{"formula": "Ca3SiO", "sg": "Imma", "xc": "LDA", "volume [Å³/atom]": 20, "experimental value": "Ca3SiO (Pnma): volume = 20.98 Å³/atom (diffraction)"}
{"formula": "Y2NiPdGa", "sg": "Imm2", "xc": "PET-OMat-S (machine-learned potential)", "formation energy [eV/atom]": -0.7}